Calculated properties

According to r²SCAN, alpha-VSr2O4 (-1% biaxial strain parallel to (100)) has a unit-cell edge length c of 12.61 Å, a theoretical density of 5.310 g/cm3, an average nearest-neighbour interatomic distance of 2.084 Å, a smallest first-neighbour distance of strontium of 2.465 Å, a longest center-to-vertex distance in the Sr coordination polyhedron of 2.687 Å and a strain perpendicular to the (100) plane of 0.742 %. As measured, unstrained VSr2O4 (I4/mmm) has a = 3.834, c = 12.587 Å (diffraction).
According to r²SCAN, Nb2WS4Se2 (P3m1) (remark: doubtful: it includes the strain energy of another functional's geometry) has an enthalpy of formation of -0.97 eV/atom.
According to r²SCAN, WCuO3F2 (P21/m) (at 8 GPa) has a highest spin magnetic moment among all atomic sites of 0.742 Bohr magnetons.
According to r2SCAN+D3(BJ), GeSeTe (Immm) (at 3 GPa) has a longest center-to-vertex distance in the Te coordination polyhedron of 2.578 Å and a volumetric strain of -8.183 %.
At the PBEsol level, OsMn2Si (F-43m) shows a theoretical density of 11.46 g/cm3, an average nearest-neighbour interatomic distance of 2.490 Å, a cell length a of 5.750 Å and an average nearest-neighbor distance at the 8-coordinate Os site of 2.490 Å.
According to MVS, Al3Fe2Ru (P4/mmm) has a mean density of states in a window of roughly ±0.2 eV centred on EF of 0.891 states/eV per atom, a near-EF spin polarization of -48.80 % and a highest spin magnetic moment among all atomic sites of 2.257 Bohr magnetons.
At the HSE06+D3 level, Be2Br3I (Cm) (in the Be2Cl3I lattice) shows an average nearest-neighbour interatomic distance of 2.204 Å and an average nearest-neighbor distance at the 2-coordinate Br site of 2.167 Å.
According to r²SCAN, Co6NbTaSc4 (I4/mmm) has a mean density of states in a window of roughly ±0.4 eV centred on EF of 0.472 states/eV per atom, a near-EF spin polarization of 62.94 %, a Voigt–Reuss–Hill shear modulus of 72.37 GPa, an E_VRH of 182.7 GPa, a C11 of 234.9 GPa and a C12 of 82.16 GPa.
At the LC-ωPBE level, Bi2TaVO8 (P2/c) shows a computed direct band gap of 8.989 eV.
At the HSE06 level, TiZnN2 (I41/amd) shows a volume of 9.8 Å3/atom.
At the PBEsol level, PbCaK2Br6 (Fm-3m) shows a volume of 37.9 Å3/atom.
At the r²SCAN level, Sn2AuPdCu2 (P4/nmm) shows a cell length a of 3.977 Å, a unit-cell edge length c of 13.14 Å, a theoretical density of 10.68 g/cm3 and an average nearest-neighbour interatomic distance of 2.661 Å.